RPBE predicts that otavite (cadmium carbonate) (space group R-3c) has a lattice parameter a of 5.048 Å and a unit cell dimension c of 17.098 Å. As measured, CdCO3 (R-3c) has a = 4.92, c = 16.295 Å (powder XRD).

RPBE predicts that rock-salt potassium hydride has a lattice parameter a of 5.849 Å. Measurements on KH (Fm-3m) find a = 5.7 Å (B1).

BEEF-vdW gives perovskite praseodymium scandate a lattice parameter a of 5.859 Å, a lattice constant b of 8.127 Å and a unit cell dimension c of 5.659 Å. In experiments on it, a = 5.78, b = 8.024, c = 5.607 Å (orthorhombic perovskite, Pnma setting, powder X-ray diffraction, on the paper's own axes).

SCAN gives cubic SrTiO3 (space group Pm-3m) a lattice parameter a of 3.897 Å. In the lab, it shows a = 3.89 Å (cubic perovskite).

r2SCAN+D4 gives rhombohedral barium orthovanadate (space group R-3m) a lattice parameter a of 5.772 Å and a unit cell dimension c of 21.295 Å. Experiment gives Ba3V2O8 (R-3m) a = 5.762, c = 21.287 Å (diffraction).

revPBE predicts that rock-salt LaP (space group Fm-3m) has a lattice parameter a of 6.088 Å. Measurements on it find a = 6.035 Å (B1).

revTPSS gives CrNaSi$_2$O$_6$ pyroxene a lattice parameter a of 9.648 Å, a lattice constant b of 8.736 Å, a unit cell dimension c of 5.288 Å and a lattice angle β of 107.45 deg. Measurements on it find a = 9.579, b = 8.722, c = 5.267 Å (single crystal, 297 K, single-crystal X-ray diffraction, on the paper's own axes).

BEEF-vdW predicts that cubic barium zirconate (space group Pm-3m) has a lattice parameter a of 4.239 Å. In the lab, it shows a = 4.192 Å (cubic perovskite, powder, 300 K, X-ray diffraction).

revPBE+D3 predicts that cesium bismuth bromide perovskite has a lattice parameter a of 8.033 Å and a unit cell dimension c of 9.944 Å. When it is measured, a = 7.967, c = 9.842 Å (layered vacancy-ordered perovskite, 300 K, powder XRD).

PBE predicts that tetragonal mercurous fluoride (space group I4/mmm) has a lattice parameter a of 3.895 Å and a unit cell dimension c of 10.894 Å. In experiments on it, a = 3.66, c = 10.9 Å (calomel type (D3_1)).

revPBE predicts that rock-salt zirconium nitride (space group Fm-3m) has a lattice parameter a of 4.612 Å. Measurements on it find a = 4.567 Å (NaCl type).

vdW-DF2 gives hexagonal Mn$_2$Ta (space group P6$_3$/mmc) a lattice parameter a of 4.894 Å and a unit cell dimension c of 8.072 Å. Measurements on Mn2Ta (P63/mmc) find a = 4.87, c = 7.96 Å (C14).

BLYP predicts that Ni2Si (space group Pnma) (remark: it relaxed far from the starting structure) has a lattice parameter a of 5.847 Å, a lattice constant b of 3.549 Å and a unit cell dimension c of 6.919 Å. As measured, it has a = 4.99, b = 3.72, c = 7.06 Å (diffraction, on the paper's own axes).

vdW-DF2 predicts that tetragonal Ga$_4$Pb$_4$GeS$_{12}$ (space group P-42$_1$c) has a lattice parameter a of 13.213 Å and a unit cell dimension c of 6.391 Å. Experiment gives it a = 12.673, c = 6.128 Å.

r2SCAN0 predicts that huntite-type gadolinium iron borate has a lattice parameter a of 9.517 Å and a unit cell dimension c of 7.553 Å. In the lab, it shows a = 9.52, c = 7.544 Å (297 K, diffraction).

LAK predicts that tetragonal lithium lutetium fluoride (space group I4$_1$/a) has a lattice parameter a of 5.126 Å and a unit cell dimension c of 10.569 Å. As measured, it has a = 5.126, c = 10.53 Å (scheelite, single crystal).